Calculated properties

## Sr2IrO4 [I4/mmm], at 4.5 GPa
DFT (LDA) results
electronic density of states near the Fermi level (within about 0.2 eV): 0.525 states/eV per atom

## Al₇Co [Pmmm], (001)-plane biaxial strain: +1.5%, cell clamped out of plane
DFT (LDA) results
electronic density of states near the Fermi level (within about 0.2 eV): 0.352 states/eV per atom
strain energy per atom: 5.028 meV atom⁻¹
average in-plane stress (tensile positive): 3.624 GPa

## VTaCSi [R3m], (0001) biaxial strain, ε = +2.25%
DFT-PBE results
electronic density of states near the Fermi level (within about 0.2 eV): 0.844 states/eV per atom
average Fermi velocity: 3.590 10⁵ m/s
strain energy per atom: 8.490 meV atom⁻¹
average in-plane stress (tensile positive): 4.854 GPa

## HfTeSe [P3m1]
optB88-vdW results
electronic density of states near the Fermi level (within about 0.2 eV): 0.112 states/eV per atom

## CoIr3Ni2Si3 [I-4m2]
DFT (LDA) results
electronic density of states near the Fermi level (within about 0.2 eV): 1.076 states/eV per atom
spin polarization around the Fermi energy: -26.44 %
max. atomic spin moment m_s: 0.771 μ_B

## PdMn₂SSe₂ [P3m1], using the Mn₂NiSSe₂ cell parameters
DFT (LDA) results
electronic density of states near the Fermi level (within about 0.2 eV): 0.662 states/eV per atom
spin polarization around the Fermi energy: -11.53 %
max. atomic spin moment m_s: 3.518 μ_B

## PbSi₄C₃Ge₂ [R3m]
DFT (LDA) results
electronic density of states near the Fermi level (within about 0.2 eV): 0.221 states/eV per atom

## PtCo [Pm3̄m]
revTPSS results
electronic density of states near the Fermi level (within about 0.2 eV): 1.350 states/eV per atom
spin polarization around the Fermi energy: -85.63 %
max. atomic spin moment m_s: 1.996 μ_B
measured: PtCo (P4/mmm): ordered moment = 1.7 μB (for Co, on a powder)

## TiTa2Si6 [C222], -3% uniaxial strain along [010]
DFT (LDA) results
electronic density of states near the Fermi level (within about 0.2 eV): 0.221 states/eV per atom
strain energy per atom: 16.06 meV atom⁻¹
uniaxial stress (tension positive): -12.89 GPa

## ZnAu₂ [Fd3̄m]
DFT (LDA) results
electronic density of states near the Fermi level (within about 0.2 eV): 0.337 states/eV per atom

## Ti₃Zr₂N₅ [R3̄m], (0001) biaxial strain, ε = -1%
PW91 results
electronic density of states near the Fermi level (within about 0.2 eV): 0.409 states/eV per atom

## TiZrN₂ [P4/mmm], (110) biaxial strain, ε = -1%
DFT-PBEsol results
electronic density of states near the Fermi level (within about 0.2 eV): 0.393 states/eV per atom
average Fermi velocity: 7.668 10⁵ m/s
strain energy per atom: 4.854 meV atom⁻¹
average in-plane stress (tensile positive): -7.234 GPa